1. Sn2ZrTiO6 in P4/mmm: DFT (PBEsol) calculated minimum direct band gap 1.112 eV
2. ordered Ge$_{0.5}$Sn$_{0.5}$O in P4mm, tetragonal: DFT (PBE) hole effective mass m$_{h}$* harmonically averaged over directions 1.142 m0
3. RbF in P6$_{3}$/mmc, hexagonal: B3LYP calculated bandgap 6.90 eV [measured: RbF (NaCl structure, Fm-3m): band gap = 10.3 eV]
4. ordered Ga$_{0.5}$Al$_{0.5}$Sb in Pmc2$_{1}$, orthorhombic, +1.8% shear, axes [100] and [010]: HSE06@PBE calculated bandgap 0.92 eV
5. wurtzite GaP: PET-OMAD-S (machine-learned potential) average volume per atom 20.1 Å3/atom [measured: GaP (F-43m): volume = 20.24 Å³/atom (diffraction)]
6. HfCu3 in P63/mmc: vdW-DF-cx (remark: doubtful: it includes the strain energy of another functional's geometry) formation energy per atom 0.04 eV atom⁻¹
7. rock-salt SrSe: DFT (PBEsol) G$_{VRH}$ 29.45 GPa, Hill-averaged Young's modulus 72.92 GPa, c$_{11}$ 108.5 GPa, c$_{12}$ 15.39 GPa, c$_{44}$ 21.48 GPa
8. chalcopyrite CuAlS$_{2}$ in I$\bar{4}$2d, tetragonal, under uniaxial strain of +1% in the [001] direction: DFT (PBE) strain energy per atom 0.339 meV/atom, σ (uniaxial, tension positive) 0.615 GPa